Simulation summary

According to GGA-PBE, ZrHfCN (space group P4/mmm) (on the lattice of TiHfCN) has a calculated bandgap of 0.00 eV.

According to GGA-PBEsol, Zr2NbCN2 (space group P-3m1) has a K_0 of 278 GPa.

According to r²SCAN, ZrVC2 (space group R3m) has a DOS near E_F (about ±0.2 eV) of 0.556 states/eV per atom and a mean Fermi velocity ⟨v_F⟩ of 2.845 10⁵ m/s.

At the GGA-PBEsol level, RuPtAgGa (space group F-43m) shows a heat of formation of 0.01 eV atom⁻¹.

At the GGA-PBEsol level, InAl2N3 (space group P3m1) shows an electron effective mass m* of 0.19 m0.

According to GFN1-xTB (tight binding), SnGeSi4 (space group I-4m2) (+1.5% biaxial strain in the (001) plane) has a mean atomic volume of 24.1 A^3/atom.

Experiment gives RuO2 (P42/mnm) at ambient pressure a volume of 10.46 Å³/atom (diffraction). According to GGA-PBE, RuO2 (ruthenium dioxide) (space group P42/mnm) (under 1.5 GPa pressure) has a mean atomic volume of 10.6 A^3/atom.

According to GGA-PBEsol, AgAlSi (space group P4/nmm) has a mean atomic volume of 16.8 A^3/atom.

When unstrained CaS (Fm-3m) is measured, the highest zone-centre phonon is 229 cm⁻¹ (single crystal, infrared reflection). At the GGA-PBEsol level, B1 calcium sulfide (+1.6% isotropic strain within the (111) plane) (remark: without LO-TO splitting) shows a maximum zone-center phonon frequency (no LO-TO splitting) of 222 cm⁻¹.

At the HSE06@PBE level, KRhO2 (space group R-3m) shows a calculated smallest valence-to-conduction band gap at the same k-point of 3.503 eV.

When MgGeN2 (Pna21) is measured, the band gap is 4.28 eV (film, optical transmittance). At the PBE0@PBE level, MgGeN2 (space group R-3m) shows a calculated bandgap of 4.34 eV.

When Ca2N (R-3m) at ambient pressure is measured, the plasma energy is 2.78 eV (Drude-Lorentz fit to reflectivity). According to GGA-PBEsol, Ca2N (dicalcium nitride) (space group R-3m) (under 3 GPa pressure) has a DOS near E_F (about ±0.2 eV) of 0.315 states/eV per atom, a mean Fermi velocity ⟨v_F⟩ of 4.333 10⁵ m/s, a free-carrier plasma energy averaged over all directions of 2.710 eV, a Drude ħω_p (ab-plane component) of 3.227 eV, a c-axis Drude plasma frequency of 1.101 eV and a ρ × λ (directional average) of 29.38 10⁻¹⁶ Ω m².

According to r²SCAN, YAlN2 (space group P3m1) has a hole effective mass (harmonic mean over directions) of 2.028 m0.

At the GGA-PBEsol level, WMoGe (space group P3m1) shows a mean atomic volume of 15.4 A^3/atom.

According to GGA-PBEsol, Na2LiRh3O6 (space group C2/m) has an ε(0) of 18.7.

At the r²SCAN level, hcp yttrium (+0.5% isotropic strain within the (0001) plane) (remark: without LO-TO splitting) shows a maximum zone-center phonon frequency (no LO-TO splitting) of 159 cm⁻¹.

Measurements on LiBr (Fm-3m) at ambient pressure find an optical gap of 7.2 eV (lowest absorption peak). According to GW (G0W0@PBE), rock-salt lithium bromide (under 10 GPa pressure) has a calculated bandgap of 7.66 eV.

Measurements on unstrained AlSb (F-43m) find an electron mass of 0.39 m_e (300 K). According to mBJ, AlSb (space group F-43m) (+3.6% shear strain between [001] and [110]) (remark: doubtful) has an electron effective mass m* of 0.20 m0.

In experiments on unstrained Ir (Fm-3m), the electron–phonon coupling constant is 0.34 (by McMillan's formula, from Tc and Debye temperature with mu* = 0.13). At the r²SCAN level, face-centered cubic iridium (+2.25% shear, axes [001] and [110]) shows a λ_e-ph of 0.437 and a conduction-electron mean free path at room temperature of 8.373 nm.

According to GGA-PBEsol, InAl2Sb2As (space group I-4m2) has a ρ of 4.708 g/cm3, an avg. NN distance r_NN of 2.614 Å, a unit cell dimension a of 4.331 Å, a c-axis lattice parameter of 18.32 Å and a ⟨d⟩ from the Sb site to its 4 NNs of 2.713 Å.

According to GGA-PBEsol, NaCl-type scandium arsenide has a K_0 of 93 GPa.

According to GGA-PBEsol, WTiC (space group I-4m2) (at the lattice parameters of WMoC) has an avg. NN distance r_NN of 2.001 Å and a ⟨d⟩ from the Ti site to its 3 NNs of 2.104 Å.

According to GGA-PBEsol, ZrSb (space group Fm-3m) has a DOS near E_F (about ±0.2 eV) of 0.638 states/eV per atom, a mean Fermi velocity ⟨v_F⟩ of 6.049 10⁵ m/s, a modulus of rigidity (Hill average) of 40.77 GPa, a modulus of elasticity (Hill average) of 107.7 GPa, an elastic constant C11 of 255.2 GPa and an elastic constant C12 of 23.01 GPa.

When Mg0.5Zn0.5O (alloy, P63mc) is measured, the band gap is 4.5 eV (film). According to PBE+U, ordered Mg0.5Zn0.5O (space group I41/amd) has a calculated smallest valence-to-conduction band gap at the same k-point of 3.235 eV.